DFT results

[DFT-LDA] ScNbC2 [P4/mmm]: calculated energy band gap = 0.00 eV
[GGA-PBE] In₂Al₂P₃As [Amm2]: calculated energy band gap = 1.22 eV
[HSE06@PBE] Ga₂AlAs₃ [Imm2], -0.75% equibiaxial strain in (001): calculated energy band gap = 1.74 eV
[HSE] KAgO [F-43m]: calculated energy band gap = 0.91 eV
[HSE06@PBE] hexagonal La2O2S [P-3m1]: calculated energy band gap = 4.43 eV
[MS2] CoNiSi₄ [R-3m]: calculated energy band gap = 0.00 eV
[DFT-LDA] ZrTi₃Si₃Ge [Pm], +3.6% biaxial (001) strain at constant perpendicular cell length: calculated energy band gap = 0.00 eV
[GGA-PBE] Hf₂Rh₃Pt₃B₂ [P4mm]: calculated energy band gap = 0.00 eV
[DFT-LDA] Ba₂PbP₂ [P-4m2]: calculated energy band gap = 0.00 eV
[r2SCAN+D4] Si2C3 [Imma], at 9 GPa: calculated energy band gap = 0.00 eV
[DFT-LDA] InGaO₃ [R32]: calculated energy band gap = 1.64 eV [measured: InGaO3 (β-Ga2O3 type, C2/m): band gap = 3.3 eV (approximate)]
[revPBE] Ag₇Cd [Cmmm]: calculated energy band gap = 0.00 eV
[TPSS] AuCuSn₂ [P-3m1], under uniaxial strain of -3.6% in the [0001] direction, other dimensions fixed: calculated energy band gap = 0.00 eV
[GGA-PBEsol] Si3C [P3m1]: calculated energy band gap = 0.00 eV
[PBE+D3(BJ)] Mg₃ZnS₄ [Pm-3m] (remark: doubtful: the gap is so narrow that the bands may be crossed or inverted): calculated energy band gap = 0.14 eV
[DFT-LDA] TiIrO₄ [Cmmm]: calculated energy band gap = 0.00 eV
[GGA-PBE] PdPt₃SiGe₃ [Pm], -1.6% equibiaxial strain in (010): calculated energy band gap = 0.00 eV
[HSE06@PBE] Ba₄HfZr₃O₁₂ [Im-3m], +2% biaxial (001) strain at constant perpendicular cell length: calculated energy band gap = 5.00 eV
[r²SCAN] δ-molybdenum mononitride [P6₃mc], +1.5% equibiaxial strain in (0001): calculated energy band gap = 0.00 eV [measured: unstrained MoN (P63mc): band gap = 0 eV (a metal, no gap)]
[GW (G0W0 from PBE)] wurtzite magnesium telluride, -3% equibiaxial strain in (0001): calculated energy band gap = 3.65 eV [measured: unstrained MgTe (β, wurtzite, P63mc): band gap = 3.49 eV (direct)]
[HSE] CdI2-type hafnium(IV) selenide: calculated energy band gap = 0.92 eV [measured: band gap = 1.13 eV (1T octahedral layered)]
[DFT-LDA] ZrMn [Cmmm], at the lattice parameters of NbMn: calculated energy band gap = 0.00 eV
[mBJ] ZrGeSi2O8 [P1]: calculated energy band gap = 6.64 eV
[DFT-LDA] TiHfS₄ [Cmmm]: calculated energy band gap = 0.00 eV
[HSE06@PBE] CaSnPbCl₆ [P312], -1.2% equibiaxial strain in (0001): calculated energy band gap = 3.82 eV
[HSE06@PBE] dipotassium sodium aluminum hexafluoride (K₂NaAlF₆) [Fm-3m], +1% equibiaxial strain in (110): calculated energy band gap = 9.31 eV
[r²SCAN] rhombohedral BiAlO₃: calculated energy band gap = 3.36 eV
[B3LYP] Sc2GaAlS6 [R3], -1% uniaxial strain along [0001]: calculated energy band gap = 2.82 eV
[PBE0] YSc₂Ga₂N₅ [Imm2]: calculated energy band gap = 2.64 eV
[HSE06@PBE] BeS₂ [Cccm]: calculated energy band gap = 2.06 eV
[r²SCAN] Na₄Br₃Cl [Pm-3m]: calculated energy band gap = 5.23 eV
[WC] cubic perovskite strontium tin oxide, under 16 GPa: calculated energy band gap = 2.34 eV [measured: SrSnO3 (perovskite, Pnma) at ambient pressure: optical gap = 4.06 eV]